First-principles data

| Compound | Space group | Case | experimental value | Functional | Remark | Result |
|---|---|---|---|---|---|---|
| Y3PtAl3Si2 | P-62m, hexagonal | - | - | SG4 | - | volume 19 Å³ per atom |
| SrSn2Te3 | P-3m1, trigonal | - | - | r²SCAN | - | formation energy -0.8 eV per atom |
| MnMgC2O6 | R-3, rhombohedral | - | - | HSE | - | density 3.361 g/cm³; mean distance to the nearest neighbour 1.455 Å; lattice constant a 4.705 Å; lattice constant c 15.41 Å; mean distance from the Mn site to its 6 nearest neighbours 2.212 Å |
| Na2CaSnBr6 | R3, rhombohedral | - | - | MACE-MPA-0 (machine-learned potential) | - | bulk modulus 19 GPa |
| In5PAs3Sb | Imm2, orthorhombic | - | - | optB86b-vdW | doubtful: it includes the strain energy of another functional's geometry | formation energy -0.1 eV per atom |
| β-ThCl4 | - | - | - | HSE | - | calculated band gap 5.4 eV |
| Cu2InGaSe2S2 | Fmm2 | -2.25% uniaxial strain along [010] | Cu2InGaSe2S2 (alloy, I-42d): band gap 1.56 eV (nanostructure, 295 K, optical absorption) | B1WC | - | calculated band gap 1.1 eV |
| Be3Zn2S5 | R3m, rhombohedral | - | - | r²SCAN | - | density 3.206 g/cm³; mean distance to the nearest neighbour 2.157 Å; lattice constant a 3.590 Å; lattice constant c 44.27 Å; mean distance from the Be site to its 4 nearest neighbours 2.157 Å |
| TiZr2Al | I4/mmm, tetragonal | - | - | r²SCAN | - | calculated band gap 0.0 eV |
| Ca4ClF7 | Pm | - | - | r²SCAN | doubtful: the cell and its end members may not have kept one structure | energy of mixing from CaF2 and CaCl2 in the Pnma structure 68.60 meV/atom |
| CaZn2Ga4 | I4/mmm, tetragonal | - | - | r²SCAN | - | volume 18 Å³ per atom |
| AuO | I41/a, tetragonal | - | - | r²SCAN | - | density 12.39 g/cm³; mean distance to the nearest neighbour 2.026 Å; lattice constant a 6.821 Å; lattice constant c 9.818 Å; mean distance from the Au site to its first shell of neighbours 2.030 Å |
| LiCuAl2Te4 | I-4, tetragonal | - | - | r2SCAN+D4 | - | hole mass (harmonic mean over directions) 0.449 m_e |
| Hg2Cd2SeTe3 | Fmm2, orthorhombic | - | - | PET-OMAD-S (machine-learned potential) | - | bulk modulus 43 GPa |
| Ba2LuPO6 | Fm-3m, cubic | -0.8% (001) biaxial strain | - | HSE | - | calculated smallest direct gap 6.269 eV; energy relative to the unstrained cell 1.654 meV/atom; mean in-plane stress, positive in tension -2.678 GPa |
| HgZn3SSe3 | Cm | - | - | HSE | - | formation energy -0.7 eV per atom |